First-principles data

orthorhombic Sr15RhGe16O48 (Fmm2); r2SCANh; volume: 10.9 Å³/atom
hexagonal Nb2PtAl3 (P63/mmc); r2SCAN+rVV10; volume: 15.5 Å³/atom
monoclinic Ca2Cu2HfS5 (C2/m); HSE; volume: 19.6 Å³/atom
HfFe4P2 (P42/mnm); r²SCAN; volume: 12.7 Å³/atom
orthorhombic Sr2La2O5 (Cmce); GGA-PBEsol; volume: 15.5 Å³/atom
ScNi2Ge (P63/mmc); r²SCAN; volume: 14.1 Å³/atom
normal spinel nickel(II) aluminate; r²SCAN; volume: 9.4 Å³/atom
orthorhombic strontium monosilicide (Pnma); r²SCAN; volume: 27.6 Å³/atom; vs lab value: SrSi (Cmcm): volume = 27.64 Å³/atom (diffraction)